- rhombohedral ordered Hf0.75Ti0.25N (R-3m, No. 166): LDA density of states within about 0.2 eV of the Fermi level 0.324 states/eV per atom
- spinel Ge2SiN4: HSEsol calculated band gap 2.93 eV
- Ga4TeSe2S (P3m1): HSEsol calculated band gap 1.29 eV
- trigonal ordered GaSe0.75S0.25 (P3m1, No. 156): PBE+D3(BJ) volume 23.8 Å³/atom
- Mg3CdO4 (Pm-3m), +2% biaxial strain in the (001) plane: GLLB-SC hole mass (harmonic mean over directions) 0.666 m_e
- trigonal Li2AgHF2 (P-3m1, No. 164), under biaxial strain of -0.75% in the (0001) plane: PBE+D3(BJ) volume 10.0 Å³/atom
- K2NiF4-type Sr2SnO4 (I4/mmm, No. 139), under biaxial strain of +2.4% in the (100) plane: GGA-PBEsol volume 15.3 Å³/atom
- orthorhombic HfSnO4 (Cmmm, No. 65): GGA-PBE longest distance from Hf to its first shell of neighbours 2.102 Å
- tetragonal Na2MgF4 (I4/mmm, No. 139): GGA-PBE hole mass (harmonic mean over directions) 3.432 m_e
- hexagonal AgCu2Sn (P-6m2, No. 187), under biaxial strain of -0.8% in the (0001) plane: PET-OMAD-S (machine-learned potential) energy relative to the unstrained cell 0.848 meV/atom, mean in-plane stress, positive in tension -0.990 GPa
- rhombohedral ordered Ba0.5Sr0.5TiO3 (R3m, No. 160), +1.5% (0001) biaxial strain, out-of-plane dimension fixed: GGA-PBEsol energy relative to the unstrained cell 5.764 meV/atom, mean in-plane stress, positive in tension 5.096 GPa
- InLiSe (P4/mmm): GGA-PBE (remark: doubtful) mean Fermi velocity 6.968 10⁵ m/s
- Mn6RuPd (P-6m2), -0.75% biaxial strain in the (0001) plane: GGA-PBEsol lattice constant a 5.077 Å, lattice constant c 4.002 Å, density 9.983 g/cm³, mean distance to the nearest neighbour 2.401 Å, shortest distance from Ru to its first shell of neighbours 2.541 Å, longest distance from Ru to its first shell of neighbours 2.544 Å
- orthorhombic Sr2CuO3 (Immm, No. 71), under biaxial strain of +1.5% in the (001) plane: GGA-PBEsol lattice constant a 3.547 Å, lattice constant b 3.975 Å, lattice constant c 12.40 Å, density 5.446 g/cm³, mean distance to the nearest neighbour 2.112 Å, shortest distance from Sr to its first shell of neighbours 2.465 Å; vs measured: Sr2CuO3 (Immm): a = 3.503, b = 3.916, c = 12.716 Å (diffraction, on the paper's own axes)
- NaP2SbSe6 (C2): MACE-MPA-0+D3(BJ) (machine-learned potential) (remark: without LO-TO splitting) top optical phonon 434 cm-1
- hexagonal AlN (P-6m2, No. 187): GGA-PBE energy relative to the wurtzite structure 823.2 meV/atom